Calculated properties

formula; space group; system; functional; result; experiment
TaNb3S8; Imm2, orthorhombic; P = 3 GPa; r2SCAN+D3(BJ); "a 3.297 Å; unit cell dimension b 22.99 Å; unit-cell edge length c 5.721 Å; calculated density 5.485 g/cc; average nearest-neighbour interatomic distance 2.451 Å"; -
O1-NiO2; P-3m1, trigonal; uniaxial strain ∥ [1-100]: -1.6%; HSE06+D3; "a 2.731 Å; calculated density 5.009 g/cc; average nearest-neighbour interatomic distance 1.836 Å; shortest Ni nearest-neighbour distance 1.836 Å; d_max from Ni to its first coordination shell 1.845 Å; mean transverse normal strain 0.503 %"; -
Ti4RuCo4Ni; P4/mmm, tetragonal; +0.75% (001) biaxial strain; r2SCAN; "a 3.038 Å; unit-cell edge length c 13.85 Å; calculated density 7.629 g/cc; average nearest-neighbour interatomic distance 2.518 Å; shortest Ru nearest-neighbour distance 2.646 Å; d_max from Ru to its first coordination shell 3.038 Å"; -
AgGe2Te3; C2/c, monoclinic; -2% (010) biaxial strain; r2SCAN; "a 7.090 Å; unit cell dimension b 12.75 Å; unit-cell edge length c 7.076 Å; calculated density 7.015 g/cc; average nearest-neighbour interatomic distance 2.878 Å; shortest Ge nearest-neighbour distance 2.860 Å"; -
Ru2NiAl; Fm-3m, cubic; -; r2SCAN; "a 5.883 Å; calculated density 9.391 g/cc; average nearest-neighbour interatomic distance 2.547 Å; shortest Ni nearest-neighbour distance 2.547 Å; d_max from Ni to its first coordination shell 2.547 Å"; -
BaTi2ZrO6; P4/mmm, tetragonal; -; r2SCAN; "a 3.935 Å; unit-cell edge length c 7.707 Å; calculated density 5.850 g/cc; average nearest-neighbour interatomic distance 2.081 Å"; -
KAg2PO4; I-42m, tetragonal; -; r2SCAN; "a 5.798 Å; unit-cell edge length c 6.827 Å; calculated density 5.062 g/cc; average nearest-neighbour interatomic distance 1.909 Å"; -
delafossite ScCuO2; R-3m, rhombohedral; -; HSE06; "a 3.229 Å; unit-cell edge length c 17.11 Å; calculated density 4.531 g/cc; average nearest-neighbour interatomic distance 1.908 Å"; a = 3.216, c = 17.089 Å (3-layer polytype, diffraction)